Calculated properties

Formula  Symmetry  System  expt.  Functional  Result
tetragonal Rb2FeP2O7  #113  -  -  PBE+U  E_f -2.56 eV per atom
monoclinic WMoS2Se2  #8  +0.5% isotropic strain within the (100) plane  WMoS2Se2 (alloy, P63/mmc): optical gap 1.74 eV (nanostructure, UV-Vis absorbance)  PBE0@PBE  theoretical E_gap 1.87 eV